Co<sub>2</sub>Ni<sub>7</sub>Pt<sub>2</sub> (C2/m); r²SCAN; resistivity times mean free path along worst axis 9.35 ×10⁻¹⁶ Ω m²; spin polarisation of current 49 %
IrRhSc<sub>2</sub> (Fm-3m); r²SCAN; calculated band gap with spin-orbit coupling 0.00 eV
MnPtAsO6 (C2/c); r2SCAN+U; net moment 0.44 μB per atom
GeRhSc (P4/nmm); r²SCAN; wavelength (dip in reflectance) 720 nm; reflectance (dip in reflectance) 40 %
AgCaScTe₃ (C2/m, monoclinic); r2SCAN+rVV10; shear modulus 22.2 GPa; Young's modulus 57.9 GPa; Poisson ratio 0.30; density 5.65 g/cm³; hydrostatic bulk modulus 48.9 GPa; universal anisotropy index 0.20
B<sub>4</sub>FeMg (Cmmm); r²SCAN; elastic constant (C11) 544 GPa; elastic constant (C12) 76.6 GPa; elastic constant (C13) 66.3 GPa; elastic constant (C22) 517 GPa; elastic constant (C23) 67.2 GPa; elastic constant (C33) 396 GPa
MnGa2Se4 (I-42m); r²SCAN; shear modulus 21.1 GPa; Young's modulus 54.0 GPa; Poisson ratio 0.28; density 4.85 g/cm³; hydrostatic bulk modulus 40.7 GPa; universal anisotropy index 1.4 [experiment: MnGa2Se4 (low-pressure tetragonal phase, I-4): bulk modulus = 44 GPa (high-pressure X-ray diffraction)]
BrCl<sub>2</sub>MnNa (Cmcm); r2SCAN+U; energy of formation -1.68 eV per atom
Ag<sub>6</sub>Al<sub>3</sub>La<sub>2</sub> (P-62m); r²SCAN; nearest neighbours (Ag–Al) 2.61 Å; nearest neighbours (La–Ag) 3.25 Å
Ga<sub>4</sub>Ir<sub>3</sub>La<sub>2</sub>Pt (P-4m2); r²SCAN; absorption of a small sphere in water (400 to 700 nm) 15 μm²/μm³; absorption of a small sphere in water (700 to 1350 nm) 5.6 μm²/μm³
LiO<sub>6</sub>UV (P-1); HSE; calculated band gap 4.13 eV
AtBr<sub>5</sub>Ce<sub>2</sub> (Pm); r2SCAN+U; field gradient Vzz (At) -37.8 ×10²¹ V/m²; field gradient's asymmetry (At) 0.55
AsNSr<sub>3</sub> (Pm-3m); r2SCAN+rVV10; mean Bader charge (Sr) 1.37 e; mean Bader charge (As) -2.09 e; mean Bader charge (N) -2.03 e
BaCeF<sub>8</sub>Tl<sub>2</sub> (Pmmm); r²SCAN; mean Bader charge (Tl) 0.90 e; mean Bader charge (Ba) 1.73 e; mean Bader charge (Ce) 2.65 e; mean Bader charge (F) -0.77 e
AlCu<sub>4</sub>Zr<sub>5</sub> (P4/mmm); r²SCAN; magnetisation 0.15 T; spin polarisation at Fermi level -2 %
GaMgZn<sub>6</sub> (Pmm2); r²SCAN; absorption of a small sphere in water (400 to 700 nm) 5.6 μm²/μm³; absorption of a small sphere in water (700 to 1350 nm) 2.1 μm²/μm³
C18H24MgN2O10 (P-1); r2SCAN+rVV10 shifted to the HSE06 gap; refractive index at long wavelengths 1.70; electronic permittivity 2.89; refractive index at 589 nm 1.75; birefringence at long wavelengths 0.364; birefringence at 589 nm 0.420; Abbe number 20
Sc8MnZn2 (C2/m); r²SCAN; elastic constant (C44) 47.3 GPa; elastic constant (C55) 13.9 GPa; elastic constant (C66) 45.6 GPa; elastic constant (C15) -1.2 GPa; elastic constant (C25) -1.3 GPa; elastic constant (C35) 3.1 GPa
MnPd12Sn3 (P4/mmm); r²SCAN; electrons per atom (filled shells, Sn 5p) 2.4; band centre from the Fermi level (filled shells, Sn 5p) -4.25 eV
Pd<sub>2</sub>ScY (P4/mmm); r²SCAN; states at the Fermi level 0.61 per eV per atom
BaAg2Ga6 (Immm); r²SCAN; energy of formation -0.20 eV per atom
Al<sub>3</sub>MnTi<sub>4</sub> (P4/mmm); r²SCAN; permittivity at 633 nm (ε1) 4.8; permittivity at 633 nm (ε2) 22
Pd<sub>8</sub>Ru (I4/mmm); r²SCAN; net moment 0.62 μB per atom
AlCr<sub>4</sub>Mn<sub>5</sub> (P4/mmm); r²SCAN (remark: metallic, and in good metals electrons carry most of the heat); bulk over shear modulus 1.41; longitudinal sound speed 5.22 km/s; transverse sound speed 3.15 km/s; mean sound speed 3.49 km/s; Debye temperature 429 K; minimum lattice thermal conductivity 1.1 W/(m K)